r2SCAN predicts that NiCo2O4 (Fd-3m) has a volume of 9.2 A^3/atom.

SevenNet-l3i5 (machine-learned potential) gives monoclinic AgCoSb$_4$ (P2$_1$/c) a G$_H$ of 16.06 GPa, a Young's modulus E in the Hill approximation of 44.81 GPa, an isotropic Poisson ratio (VRH) of 0.396, a speed of sound (longitudinal, polycrystalline) of 3.455 km s⁻¹, a transverse sound velocity v$_t$ of the polycrystalline aggregate of 1.436 km s⁻¹ and a θ$_D$ from elastic constants of 169.5 K.

PBE+SOC predicts that tetragonal tungsten trioxide (WO$_3$) (P4/nmm) (-0.5% isotropic strain within the (100) plane) has a theoretical smallest valence-to-conduction band gap at the same k-point of 0.584 eV. Measurements on unstrained WO3 (P21/c) find a smallest direct gap of 3.5 eV (direct optical gap, photoelectrochemical).

PET-OMAD-S (machine-learned potential) gives rhombohedral Ga$_2$CdPdLi$_4$ (R3m) a bulk modulus of 57 GPa.

SevenNet-0 (machine-learned potential) gives rhombohedral YLa$_5$O$_9$ (R3) (+2.4% isotropic strain within the (0001) plane) a strain energy of 11.02 meV atom⁻¹ and a mean biaxial stress (tension positive) of 4.402 GPa.

r2SCAN predicts that trigonal CoB$_2$O$_4$F (P3$_2$) has a maximum atom-resolved spin moment of 1.830 μ_B.

r2SCAN gives tetragonal WHfC$_2$ (P4/mmm) a theoretical bandgap energy of 0.00 eV.

HSE06@PBE gives tetragonal Li$_4$BN$_2$Cl (P4/mmm) a theoretical bandgap energy of 3.38 eV.

PET-OMAD-S+D3(BJ) (machine-learned potential) predicts that monoclinic W$_3$MoS$_6$Se$_2$ (Cm) has a lowest ω$_{opt}$(Γ) (< 0 if imaginary) of 33.23 1/cm.

PBEsol predicts that fcc platinum has a bulk modulus of 285 GPa. When it is measured, the bulk modulus is 282.7 GPa (fcc, 300 K).

PBE gives HfGeO4 (Cmmm) (on the lattice of TiGeO4) a theoretical bandgap energy of 2.12 eV.

PET-OMat-S (machine-learned potential) predicts that monoclinic Pd$_2$Ir$_2$GeSi$_3$ (Pm) (remark: without LO-TO splitting) has an ω$_{max}$(Γ) of 384 1/cm.

RPBE gives NaTl-type CdLi (remark: doubtful: it includes the strain energy of another functional's geometry) a ΔH$_f$ of -0.25 eV per atom.

PBEsol predicts that orthorhombic Ti$_2$LuCsO$_6$ (Amm2) (under 1.5 GPa pressure) has a volume of 12.3 A^3/atom.

PBE predicts that hexagonal GaLiHf (P$\bar{6}$m2) has a crystal density of 8.162 g/cm3, a ⟨d$_{NN}$⟩ of 2.684 Å, a unit-cell edge length a of 4.396 Å, a unit-cell edge length c of 3.101 Å and an average nearest-neighbor distance at the 3-coordinate Li site of 2.538 Å.

PBEsol gives tetragonal ordered CdS$_{0.5}$Se$_{0.5}$ (P4/mmm) a ΔH$_f$ of -0.49 eV per atom.

PBEsol predicts that cubic HgY (Pm$\bar{3}$m) (-1% isotropic strain within the (001) plane) has a volume of 24.5 A^3/atom. In experiments on unstrained HgY (Pm-3m), the volume is 24.96 Å³/atom (diffraction).

r2SCAN predicts that orthorhombic ZrSi$_3$O$_8$ (Immm) has a crystal density of 4.615 g/cm3, a ⟨d$_{NN}$⟩ of 1.806 Å, a unit-cell edge length a of 5.721 Å, a unit cell dimension b of 6.013 Å, a unit-cell edge length c of 6.349 Å and an average nearest-neighbor distance at the 6-coordinate Si site of 1.824 Å.

LDA predicts that Ti2Nb2Co5Ni (P4/mmm) has a net spin moment of 0.25 μB/atom.

revTPSS predicts that rhombohedral VCrO$_3$ (R32) (+2% isotropic strain within the (0001) plane) has a maximum atom-resolved spin moment of 2.710 μ_B.

PBE gives rocksalt indium nitride a bulk modulus of 160 GPa. In experiments on it, the bulk modulus is 163 GPa (rock-salt, high-pressure phase, zero-pressure value, energy-dispersive XRD).

PBE gives hexagonal titanium orthosilicate (TiSiO$_4$) (P6$_3$mc) (remark: without LO-TO splitting) an ω$_{max}$(Γ) of 1108 1/cm.

r2SCAN+D3(BJ) predicts that InBSb2 (R3) has a N(E) within ~0.4 eV of E$_F$ of 0.393 states/eV per atom.

PBE gives monoclinic ZnMg$_5$O$_6$ (C2/m) (+1% isotropic strain within the (001) plane) an effective mass of electrons of 0.32 m_0.

r2SCAN predicts that trigonal NiCo$_2$V$_3$Si$_3$ (P3m1) (uniaxial strain ε = +1.6% along [1$\bar{1}$00]) (remark: doubtful: the cells may differ in a second way, such as a distortion that only some of them made, so their differences needn't come from the stated change) has a N(E) within ~0.2 eV of E$_F$ of 0.179 states/eV per atom, a DOS spin polarization near E$_F$ of 77.62 %, a maximum atom-resolved spin moment of 0.785 μ_B, a strain energy of -0.023 meV atom⁻¹ and a longitudinal stress in uniaxial tension (+) or compression (−) of 3.174 GPa.

PET-OMAD-S (machine-learned potential) predicts that TaW4GeSi9 (I4mm) (-1% biaxial strain in the (001) plane) has a strain energy of 3.820 meV atom⁻¹ and a mean biaxial stress (tension positive) of -4.540 GPa.

PBEsol predicts that trigonal tin dioxide (SnO$_2$) (P3$_2$21) (remark: without LO-TO splitting) has an ω$_{max}$(Γ) of 751 1/cm. Measurements on SnO2 (rutile, P42/mnm) find a highest zone-centre phonon of 782 cm⁻¹ (single crystal, B2g).

r2SCAN gives cubic InPd$_3$ (Pm$\bar{3}$m) a speed of sound (longitudinal, polycrystalline) of 4.384 km s⁻¹, a transverse sound velocity v$_t$ of the polycrystalline aggregate of 1.935 km s⁻¹ and a θ$_D$ from elastic constants of 258.1 K.

PET-OMAD-S (machine-learned potential) gives trigonal Al$_2$GaInN$_4$ (P3m1) (uniaxial strain ε = -1% along [1$\bar{1}$00]) a volume of 11.8 A^3/atom.

LAK predicts that tetragonal Bi$_2$GaTl (P4/mmm) (uniaxial strain ε = +0.8% along [100]) has a N(E) within ~0.2 eV of E$_F$ of 0.482 states/eV per atom, a strain energy of 0.179 meV atom⁻¹ and a longitudinal stress in uniaxial tension (+) or compression (−) of 0.213 GPa.

GFN1-xTB (tight binding) predicts that rhombohedral NbTi$_7$C$_4$ (R3m) (+2.4% isotropic strain within the (10$\bar{1}$0) plane) has a volume of 12.3 A^3/atom.

PBE+D3(BJ) gives tetragonal SiS2 (I-42d) a static dielectric constant ε$_0$ of 7.9.